Computed values

PBE+D3(BJ) predicts that AgAlTe2 (I-42d) has an atomic volume of 30.6 Å^3/atom. Experimentally, it has a volume of 29.31 Å³/atom (diffraction). r²SCAN predicts that rutile-type O2Rh has an atomic volume of 10.4 Å^3/atom. AM05 gives Al2CaGa2 (P-3m1) an atomic volume of 22.0 Å^3/atom. In experiments on Al2CaGa2 (I4/mmm), the volume is 20.16 Å³/atom (diffraction). GGA-PBE predicts that NiRuAl2 (Fm-3m) has an atomic volume of 12.8 Å^3/atom. PET-OMAD-S (machine-learned potential) predicts that rock-salt CTi (Fm-3m) (pressurized to 12 GPa) has an atomic volume of 9.5 Å^3/atom. Experiment gives CTi (Fm-3m) at ambient pressure a volume of 10.13 Å³/atom (diffraction). GGA-PBEsol gives NTi (pressurized to 7.5 GPa) an atomic volume of 9.1 Å^3/atom. Experimentally, NTi (Fm-3m) at ambient pressure has a volume of 9.49 Å³/atom (diffraction). MACE-MPA-0+D3(BJ) (machine-learned potential) predicts that YAlN2 (P3m1) (-3% biaxial strain in the (0001) plane) has an atomic volume of 13.6 Å^3/atom. GGA-PBEsol predicts that rhombohedral GeTe (pressurized to 4.5 GPa) has an atomic volume of 24.2 Å^3/atom. In the lab, GeTe (Fm-3m) at ambient pressure shows a volume of 26.81 Å³/atom (diffraction). GGA-PBEsol predicts that MgSSeZn (Pmm2) (+0.8% equibiaxial strain in (010)) has an atomic volume of 22.6 Å^3/atom. PET-OMat-S (machine-learned potential) predicts that C2Ca-I (+1.5% uniaxial strain parallel to [110]) has an atomic volume of 16.3 Å^3/atom. When unstrained C2Ca (P-1) is measured, the volume is 16.32 Å³/atom (diffraction). GGA-PBEsol predicts that SrPd5 (P6/mmm) has an atomic volume of 18.1 Å^3/atom. When SrPd5 (P6/mmm) is measured, the volume is 18.66 Å³/atom (diffraction). PET-OMAD-S (machine-learned potential) predicts that MgPt (P-6m2) has an atomic volume of 15.9 Å^3/atom.